NaPr2IrO6 (P21/c): theory against experiment

Volume
- calculated, DFT (r2SCAN): 13.14 Å³/atom
- measured: 13.03 Å³/atom (diffraction)